With DFT-PBEsol, we obtain for a neutral Li_i center in cubic barium fluoride [#225] (24-atom host supercell, F-rich regime) a defect formation energy of 1.94 eV. With DFT-PBEsol, we obtain for ordered Ba0.5Sr0.5Si2 [#20] a volume of 23.7 Å³ per atom. With DFT-PBEsol, we obtain for the (111) surface of L12 MnNi3 [Pm-3m] (4.0 Å film) a mean distance to the nearest neighbour of 2.416 Å, a distance between the film's outermost nuclei of 2.223 Å and a shortest distance between two atoms of 2.394 Å. Calculations on the (110) surface plane of MnCoPtNi [#25] (8.5 Å thick) with DFT (LDA) yield a net moment of 1.51 μB per atom. Calculations on Al5BN6 [#189] with vdW-DF-C09 (remark: doubtful: it includes the strain energy of another functional's geometry) yield an energy of mixing from BN and AlN in the P-6m2 structure of 137.5 meV/atom. Calculations on the (100) surface plane of LaAlO3 (LAO) [#140] (5.4 Å thick) with PBE+D3(BJ) (remark: doubtful: it includes the strain energy of another functional's geometry) yield a surface energy of 1.47 J/m². Calculations on the (11-20) surface plane of TiNbRu4Al2 [#166] (10.7 Å thick) with DFT (r2SCAN) (remark: doubtful) yield a density of states within about 0.2 eV of the Fermi level of 0.415 states/eV per atom. Calculations on a P_Si center (next to 4 Si) in Si3C [#115] (8.33% P-doped, under +1.2% (001) epitaxial strain) with DFT-PBEsol yield a density of states within about 0.4 eV of the Fermi level of 0.150 states/eV per atom. Calculations on a two-dimensional crystal of BiSbTe3 [#10] (layer count 2) with DFT (LDA) yield an ionization potential of 5.02 eV. With DFT-PBE, we obtain for MnZnOS [#156] a largest spin moment on one atom of 4.325 μB. Calculations on RuIr [#187] with PET-OMat-S (machine-learned potential) yield a volume of 14.1 Å³ per atom. With DFT (r2SCAN), we obtain for the (001) surface plane of cubic sodium thioantimonate (14.2 Å thick) a mean distance to the nearest neighbour of 2.558 Å, a distance between the film's outermost nuclei of 13.51 Å and a shortest distance between two atoms of 2.335 Å. With DFT-PBEsol, we obtain for a B_C center in a sheet of C (carbon) (1 of 32 replaced) a substitution energy of 1.23 eV. With DFT-PBEsol, we obtain for a Sb_Se center in CdSeO3 (cadmium selenite) [#62] (25% Sb substitution) a net spin moment of the cell of 1 μB and a largest spin moment on one atom of 0.132 μB. With DFT (LDA), we obtain for a Cd_Al center in chalcopyrite copper aluminum ditelluride (1 of 8 replaced) a theoretical widest gap near the Fermi level of 0.821 eV and a theoretical gap between filled and empty levels of 0.000 eV. Experiment gives undoped CuAlTe2 (chalcopyrite, I-42d) a band gap of 2.06 eV (300 K). Calculations on a sheet of Sn2SSe [Pmc21] (2 layers) with DFT (r2SCAN) (remark: doubtful) yield an electron affinity of 3.46 eV. With DFT (LDA), we obtain for a neutral V_Ge center (site 2 of 6) in SnSi5Ge6 [#156] (cell size N_atoms = 48) (remark: doubtful: a label or description may not fit the structure that was computed) a theoretical gap between filled and empty levels of 0.000 eV. With DFT-PBE, we obtain for zinc-blende gallium phosphide [#216] a bulk modulus of 78 GPa. As measured, GaP (F-43m) has a bulk modulus of 88.7 GPa (zincblende). With DFT (r2SCAN), we obtain for the (001) surface plane of FeNi2 [#10] (18.1 Å thick) a work function of 5.01 eV. With DFT-PBE, we obtain for a Li_Mg center in MgFeB4 [#191] (1 of 4 replaced) a density of states within about 0.4 eV of the Fermi level of 0.450 states/eV per atom, a spin polarisation near the Fermi level of -21.24 %, a net spin moment of the cell of 8.723 μB and a largest spin moment on one atom of 2.115 μB. With DFT-PBEsol, we obtain for InGaCdO4 [#160] a lattice constant a of 3.375 Å and a lattice constant c of 27.06 Å. Calculations on a neutral O interstitial in HfZrTi2O8 [Pmm2] (48-atom cell, from the pure elements) with DFT-PBEsol (remark: doubtful: the cells may differ in a second way, such as a distortion that only some of them made, so their differences needn't come from the stated change) yield a defect formation energy of 0.45 eV. With MACE-MPA-0 (machine-learned potential), we obtain for anti-Ruddlesden-Popper Sr4Sb2O [#139] an elastic constant C44 of 22.06 GPa, a Poisson's ratio (Hill average) of 0.234, a longitudinal speed of sound in a polycrystal of 4.049 km/s, a transverse speed of sound in a polycrystal of 2.386 km/s and an elastic Debye temperature of 250.7 K. Calculations on the (11-20) surface plane of TaSiC2 [#156] (4.8 Å thick) with DFT-PBE yield a work function of 4.14 eV. Calculations on K3Au3Sb2 [#166] with DFT-PBEsol yield a lattice constant a of 6.160 Å and a lattice constant c of 21.63 Å. In experiments on it, a = 6.198, c = 21.52 Å (diffraction). With DFT-PBE, we obtain for Cs4Ba3Na5 [#38] (remark: doubtful: it includes the strain energy of another functional's geometry) an energy of formation of 0.12 eV per atom. With r²SCAN+rVV10, we obtain for the (110) surface plane of zinc-blende Si0.5Ge0.5 [#216] (d_slab = 7.8 Å, hydrogen termination) (remark: doubtful: it includes the strain energy of another functional's geometry) a surface energy relative to the bulk and H2 molecules of 0.347 J/m². With SevenNet-l3i5 (machine-learned potential), we obtain for GaInO3 [R3c] an energy of formation of -1.67 eV per atom. With DFT (r2SCAN), we obtain for a neutral Ge_Si center (site 3 of 4) in ordered Ge0.3Si0.7 [#5] (cell size N_atoms = 30) a mean outward shift of the defect site's first shell of neighbours of 0.038 Å and a largest shift of a host atom of 0.038 Å. Calculations on a sheet of In2SeS [Pm] (2 layers) with DFT (LDA) yield an electron affinity of 4.80 eV. With PET-OMAD-S (machine-learned potential), we obtain for Na3SI [Pm-3m] a volume of 29.1 Å³ per atom. Calculations on the (110) surface plane of Nb4TiN5 [#139] (8.8 Å thick) with DFT (r2SCAN) yield a theoretical band gap of 0.00 eV.